In experiments on BaZr0.5Ti0.5O3 (alloy, Pm-3m), the band gap is 3.3 eV (diffuse reflectance).
Task: estimate the HSE06+D3(BJ)-ATM result for ordered BaZr0.5Ti0.5O3 in Amm2.
Answer: computed bandgap energy 4.33 eV

Q: What does MS2 give for Au5CuSn6 intermetallic in P-3m1?
A: The volume is 21.4 A^3/atom.

Q: What does r²SCAN give for Sr2CdWO6 (strontium cadmium tungsten oxide) in Imm2?
A: The ΔH_f is -2.57 eV atom⁻¹.

Task: estimate the PET-OMAD-S (machine-learned potential) result for Cd3Zn3SSe5 in P3m1.
Answer: ΔH_f -0.60 eV atom⁻¹

Task: estimate the PBEsol result for an isolated sheet of MoSnS4 (molybdenum tin sulfide).
Answer: average nearest-neighbor distance ⟨d_NN⟩ 2.428 Å, thickness between the outermost atoms 2.859 Å, unit-cell parameter a 3.408 Å, lattice constant b 6.430 Å and average distance from the Mo site to its 6 nearest neighbors 2.412 Å

Q: What does PBEsol give for Si in C2/m (+1.6% biaxial strain in the (001) plane, other dimensions held)?
A: The average nearest-neighbor distance ⟨d_NN⟩ is 2.357 Å, the min. Si–1NN distance is 2.329 Å and the longest Si bond length in the first coordination shell is 2.435 Å.

Task: estimate the PBEsol result for TaNbO5 (tantalum niobium oxide) in Pmn2_1 (-1.5% biaxial strain in the (010) plane).
Answer: computed E_g^dir 2.924 eV

Q: What does MACE-MPA-0 (machine-learned potential) give for Ni3Zn3Sn2 in Pmm2?
A: The incompressibility is 95 GPa.